formula; space group; system; method; remark; result; experiment
CuI; R3m; -; LDA; -; mean atomic volume 26.0 A^3/atom; CuI (F-43m): volume 29.08 Å³/atom (diffraction)
Al6N5P; P3m1, No. 156; -2% biaxial strain in the (0001) plane; r2SCAN; -; "electronic density of states near the Fermi level (within about 0.4 eV) 0.077 states/eV per atom; average of the two in-plane principal stresses (tension taken as positive) -6.829 GPa"; -
Ba2TiRuO6; P4/mmm, No. 123; -; rSCAN; doubtful; magnetic moment 0.20 μB per atom; -
InAlPAs; R3m, No. 160; +2.25% shear strain between [1-100] and [0001]; GFN1-xTB (tight binding); -; "energy difference ΔE with respect to the unstrained lattice 0.675 meV/atom; tangential stress 0.412 GPa"; -
AuAg2In3; Amm2, No. 38; +1% uniaxial strain along [100]; SevenNet-0 (machine-learned potential); -; "energy difference ΔE with respect to the unstrained lattice 0.287 meV/atom; uniaxial stress (tension positive) 0.438 GPa"; -
cubic perovskite CsCdF3; Pm-3m, No. 221; -; PBEsol; -; "average high-frequency dielectric constant 2.643; orientationally averaged refractive index in the long-wavelength limit 1.626; birefringence (ne − no) 0.000"; -
V6PtPd; Pm-3, No. 200; +1.5% biaxial strain in the (001) plane, other dimensions held; PBEsol; -; "mean distance to the closest neighbouring atom 2.457 angstrom; shortest Pd–neighbor distance in the first coordination shell 2.670 angstrom; distance from palladium to the furthest atom in its first coordination sphere 2.696 angstrom"; -
Bi4O3S3; P2/m, No. 10; -; PBEsol; -; mean atomic volume 20.2 A^3/atom; -